orthorhombic Mg₂ZrTiO₆ [Pmm2, no. 25] by HSEsol → computed VBM–CBM gap 3.98 eV
orthorhombic thallium cadmium triiodide (TlCdI₃) [Cmcm, no. 63], in the unit cell of TlGeI₃ by HSE06@PBE → computed VBM–CBM gap 2.85 eV
rhombohedral InAlO₃ [R3c, no. 161], in the unit cell of GaAlO₃ by PBE → mean nearest-neighbour distance 1.877 angstrom, mean In-site bond distance (CN = 6) 2.158 angstrom
cubic magnesium peroxide (MgO₂) [Pa-3, no. 205] by HSE06@PBE → computed VBM–CBM gap 6.59 eV [measured: MgO2 (Pa-3): optical gap = 4.41 eV (nanostructure, UV-Vis absorption)]